compound & symmetry & system & functional & result & measured \\
\hline
MnP-type PdSi & Pnma, no. 62 & (010) plane strained biaxially by +4.5% & DFT-PBEsol & a 5.793 Å; unit-cell parameter b 3.192 Å; c lattice constant 6.361 Å; density 7.594 g cm⁻³; average nearest-neighbor distance ⟨dNN⟩ 2.476 Å; shortest Pd–neighbor distance in the first coordination shell 2.476 Å & PdSi (Pnma): a = 5.65, b = 3.4, c = 6.15 Å (powder, X-ray diffraction, on the paper's own axes); unstrained PdSi (Pnma): density 7.69 g/cm³ \\
tin oxide (SnO2) & P42/nmc, no. 137 & constrained to the ZrO2 lattice & GW (G₀W₀@LDA) & calculated smallest valence-to-conduction band gap at the same k-point 2.250 eV & unstrained SnO2 (rutile, P42/mnm): band gap 3.8 eV (powder, UV-vis-NIR diffuse reflectance) \\
barium titanium niobium oxide (Ba2TiNbO6) & P4/mmm, no. 123 & - & MACE-MPA-0 (machine-learned potential) & isotropic shear modulus μ (Hill approximation) 87.55 GPa; E_VRH 221.7 GPa; elastic stiffness c11 285.6 GPa; elastic stiffness c12 96.81 GPa; elastic stiffness c13 98.67 GPa; elastic stiffness c33 263.0 GPa & - \\
GeTe & P63/mmc, no. 194 & - & DFT-PBEsol & volume 26.0 Å^3/atom & GeTe (Fm-3m): volume 26.81 Å³/atom (diffraction) \\
platinum oxide (PtO2) & P63mc, no. 186 & -3% [1-100] uniaxial strain, lateral dimensions fixed & PBE+D3(BJ) & average nearest-neighbor distance ⟨dNN⟩ 2.027 Å; shortest Pt–neighbor distance in the first coordination shell 2.026 Å; maximum distance from Pt to its first-shell neighbors 2.039 Å & - \\
intermetallic NiRuCuAl & F-43m, no. 216 & - & DFT-PBE & enthalpy of formation -0.15 eV per atom & - \\
hexagonal InGaO3 & P63/mmc, no. 194 & - & GW (G₀W₀@PBEsol) & calculated smallest valence-to-conduction band gap at the same k-point 3.154 eV & InGaO3 (β-Ga2O3 type, C2/m): band gap 3.3 eV (approximate) \\
silver iodide (AgI) & - & 2D slab & DFT-PBE & ionization potential 5.74 eV & - \\